Q: What does optPBE-vdW give for tetragonal BaPbO3 (space group I4/mcm) (+2% biaxial strain in the (100) plane)?
A: The volume is 16.8 Å³/atom.
Experimentally, unstrained BaPbO3 (C2/m) has a volume of 15.47 Å³/atom (diffraction).

Task: estimate the HSE12s result for RbTlCuAuI4 (space group C2).
Answer: lowest optical phonon at the zone centre (negative if imaginary) 19.56 cm⁻¹

Q: What does GGA-PBEsol give for ZrMgLi$_2$Se$_4$ (space group P2/m)?
A: The lowest optical phonon at the zone centre (negative if imaginary) is 47.52 cm⁻¹.

Task: estimate the HSE result for ScTaO4 (space group P2/c) (on the lattice of ScBiO4).
Answer: calculated band gap 5.37 eV

Task: estimate the GGA-PBEsol result for AlGa$_3$InP$_5$ (space group R3m) (remark: without LO-TO splitting).
Answer: top optical phonon 444 cm-1

Q: What does r²SCAN give for AuCsO$_2$ (space group Cmcm)?
A: The density is 6.088 g/cm³, the mean distance to the nearest neighbour is 2.249 Å, the lattice constant a is 5.175 Å, the lattice constant b is 12.60 Å, the lattice constant c is 6.054 Å and the mean distance from Cs to its 6 nearest neighbours is 3.115 Å.

Task: estimate the r2SCAN+rVV10 result for Zr2TiS5Se (space group Cm).
Answer: mean distance from the Zr site to its 6 nearest neighbours 2.566 Å

Task: estimate the GGA-PBEsol result for AlCuSeS (space group Cc).
Answer: bulk modulus 82 GPa

Q: What does SOGGA11 give for Fe2Co3Ni (space group C2/m)?
A: The calculated band gap is 0.00 eV.

Q: What does MACE-MPA-0 (machine-learned potential) give for PbFCl-type CeOBr?
A: The lowest optical phonon at the zone centre (negative if imaginary) is 91.76 cm⁻¹.

Q: What does PBE0 give for KBiTi2O6 (space group P4mm) (remark: doubtful: it relaxed to a cell whose proportions differ from the given one's by over 8%)?
A: The calculated band gap is 4.71 eV.
As measured, K0.5Bi0.5TiO3 (alloy, P4mm) has an optical gap of 3.01 eV (ceramic, direct, UV-visible).

Task: estimate the BEEF-vdW result for ScRu2Ga (space group Fm-3m).
Answer: energy of formation -0.45 eV/atom

Task: estimate the evGW0@PBEsol result for PbHfSr$_4$O$_8$ (space group P2/m) (+4.5% shear strain between [001] and [010]).
Answer: calculated smallest direct gap 3.312 eV

Q: What does GGA-PBEsol give for CuAu$_3$ (space group I4/mmm)?
A: The lowest optical phonon at the zone centre (negative if imaginary) is 81.21 cm⁻¹.

Q: What does r2SCAN+SOC give for GaIr$_2$Zr (space group I4/mmm)?
A: The volume is 15.8 Å³/atom.

Q: What does optB88-vdW give for Zn$_4$BeSe$_5$ (space group I$\bar{4}$)?
A: The calculated band gap is 1.67 eV.